First-principles data

Sn2Si3 in Imm2 (on the lattice of Ge2Si3) was studied in DFT-PBEsol, where its theoretical band gap equals 0.0 eV.
Within DFT-HSE06, rhombohedral Al4C3 in R-3m is found to have a theoretical band gap of 2.2 eV. Experimentally, it has a band gap of 2.3 eV (single crystal, optical absorption).